Computed values

When PdPt₄ (C2/m, monoclinic) (pressurized to 4 GPa) is calculated with vdW-DF-cx, the average volume per atom is 15 Å3/atom.
When C4H9N5 (C2/c) (-0.5% biaxial strain in the (001) plane) is calculated with r2SCAN+D3(BJ), the average volume per atom is 8 Å3/atom. Measurements on unstrained C4H9N5 (C2/c) find a volume of 8.69 Å³/atom (150 K, diffraction).
We ran r2SCAN meta-GGA on Nb8Ru (I4/mmm) and found that its average volume per atom is 17 Å3/atom.
When beta-mercury(II) sulfide (F4̄3m, cubic) (+1.5% (001) biaxial strain) is calculated with DFT-LDA, the average volume per atom is 25 Å3/atom. When unstrained HgS (F-43m) is measured, the volume is 25.05 Å³/atom (diffraction).
We ran DFT (PBEsol) on KSnH (P2₁/m, monoclinic) and found that its average volume per atom is 27 Å3/atom.
We ran rigid-ion Morse (force field) on ScZn₃AlO₆ (R3m, rhombohedral) and found that its average volume per atom is 11 Å3/atom.
We ran r2SCAN meta-GGA on Zr₂TiMoN₄ (P2/m, monoclinic) (-1.5% (100) biaxial strain) and found that its average volume per atom is 11 Å3/atom.
When LaRhNiSnSb (P4/nmm, tetragonal) (-2% (100) biaxial strain) is calculated with BEEF-vdW, the average volume per atom is 21 Å3/atom.